DFT results

[GGA-PBE] Ba2TiSnSe6 in P4/mmm: V/N = 29.4 Å^3/atom
[PET-OMat-S (machine-learned potential)] Y2Pd2Pb in P4/mbm, +0.5% uniaxial strain along [001]: V/N = 22.9 Å^3/atom [experiment: unstrained Y2Pd2Pb (P4/mbm): volume 21.95 Å³/atom (diffraction)]